PBEsol gives the scheelite ScVO<sub>4</sub>(001) surface (7.9-Å-thick slab) an ionization potential of 7.78 eV.

MVS predicts that the InGa<sub>3</sub>Al<sub>2</sub>N<sub>6</sub>(10-10) surface [P31m] (9.6-Å-thick slab) has an ionization potential of 6.33 eV.

PBEsol gives the ordered Zr<sub>0.5</sub>Ti<sub>0.5</sub>O<sub>2</sub>(100) surface [P-42<sub>1</sub>m] (7.1-Å-thick slab) an ionization potential of 7.51 eV.

HSE06 gives the Rb<sub>2</sub>AgBiCl<sub>6</sub>(100) surface [I4/m] (11.0-Å-thick slab) an ionization potential of 6.62 eV.

r²SCAN gives the (11-20) surface of LaCuS2 [P3m1] (12.1 Å film) an ionization potential of 4.08 eV.

LDA predicts that the AgBi<sub>2</sub>S<sub>3</sub>Cl(010) surface [P2<sub>1</sub>/m] (9.9-Å-thick slab) has an ionization potential of 5.32 eV.

PBEsol predicts that a nanosheet of Pd<sub>2</sub>GeO<sub>6</sub> [C2/m] (2 monolayers) has an ionization potential of 7.85 eV.

r²SCAN predicts that the SnO<sub>2</sub>(001) surface [Fd-3m] (8.9-Å-thick slab) has an ionization potential of 6.53 eV. Experiment gives SnO2 (rutile, P42/mnm) an ionisation energy of 8.5 eV.